AuPd2CoSn2 [P3m1] by PET-OMat-S (machine-learned potential) → atomic volume 17 Å³ per atom
Ca3RhCu [P21/m] by DFT-PBEsol → atomic volume 24 Å³ per atom
CdScPdNi [P42/mmc] by DFT-r2SCAN → mass per unit volume 8.228 g/cm³, average nearest-neighbor distance 2.766 angstrom
CoAl2SO8 [Cmmm], ε_biax = -1.6% in the (001) plane by DFT-r2SCAN → atomic volume 8 Å³ per atom
IrSbP [P21/c], -0.8% biaxial strain in the (001) plane by DFT-HSE06 → electron effective mass 1.23 m_0
Ba3ZnTaNbO9 [P3m1] by MACE-MPA-0 (machine-learned potential) → lowest optical phonon frequency at Γ (imaginary shown as negative) 84.53 cm^-1
AgInTe2 [Pca21] by DFT-r2SCAN → formation energy per atom -0.3 eV/atom; vs measured: AgInTe2 (I-42d): formation enthalpy = -115.1 kJ/mol (powder, 298 K, solid-state EMF at 420-489 K)
EuCoZn3 [Pm-3m], at 15 GPa by DFT-r2SCAN → atomic volume 17 Å³ per atom
MgCdSSe [R3m], in the MgZnSSe lattice by vdW-DF-C09 → theoretical electronic band gap 1.6 eV
SnGe4Pb7 [P3m1] by PET-MAD-S 1.6 (machine-learned potential) → formation energy per atom 0.3 eV/atom
LiLa2NbO6 [P21/c] by optB88-vdW → theoretical minimum vertical band gap 3.530 eV
TiPdNi2Ge2 [P4mm] by PBEsol+SOC → magnetization M 0.0 μB/atom
NaFeH3 [P63/mmc], +−+− spin arrangement by DFT-r2SCAN → magnetization M 0.0 μB/atom
Ti5Ni3 [Im-3m] by DFT-PBEsol → formation energy per atom -0.2 eV/atom
As2S3 [P21/m] by DD-r2SCANH → theoretical electronic band gap 1.1 eV; vs measured: As2S3 (amorphous): optical gap = 2.35 eV
Mg2HfPb [P4/mmm], +6.75% shear strain between [100] and [001] by MS2 → electronic density of states near the Fermi level (within about 0.2 eV) 0.462 states/eV per atom, average band velocity magnitude at E_F 5.811 10⁵ m/s, E_strained − E_unstrained 15.64 meV atom⁻¹, σ_shear 3.487 GPa
CaPt2AlSn [P4/nmm], +2% uniaxial deformation along [110] by DFT (LDA) → electronic density of states near the Fermi level (within about 0.2 eV) 0.553 states/eV per atom
A15 V3Pb [Pm-3n] by DFT (LDA) (remark: without LO-TO splitting) → ω_max(Γ) 246 cm^-1
HfTiMo2Si8 [P2] by DFT-PBEsol → formation energy per atom -0.6 eV/atom
Nb4GaC2 [R-3m], -2% uniaxial deformation along [11-20] by PET-MAD-S 1.6 (machine-learned potential) → E_strained − E_unstrained 4.924 meV atom⁻¹, uniaxial tensile stress (negative in compression) -5.416 GPa
Ni3Fe [Pmmn], ε_biax = -2% in the (001) plane by DFT-PBEsol → unit-cell parameter a 3.917 angstrom, cell length b 4.840 angstrom, cell parameter along the c axis 4.364 angstrom, mass per unit volume 9.309 g/cm³, average nearest-neighbor distance 2.411 angstrom, distance from nickel to the closest atom in its first coordination shell 2.405 angstrom
Ca4FeNi2C5 [C2/m], ε_biax = +1.5% in the (001) plane by DFT-HSE06 (remark: not the ground state; doubtful) → atomic volume 16 Å³ per atom
NbW2MoS8 [P3m1], +1.2% uniaxial deformation along [1-100] by N12 → electronic density of states near the Fermi level (within about 0.4 eV) 0.202 states/eV per atom
Hf2VSn [P4/mmm] by DFT-PBEsol → lowest optical phonon frequency at Γ (imaginary shown as negative) 97.96 cm^-1, power reflection coefficient at 589 nm 49.16 %, n(589 nm) 3.954, optical constant k at λ = 589 nm 2.563, n(193 nm) 1.203, optical constant k at λ = 193 nm 2.420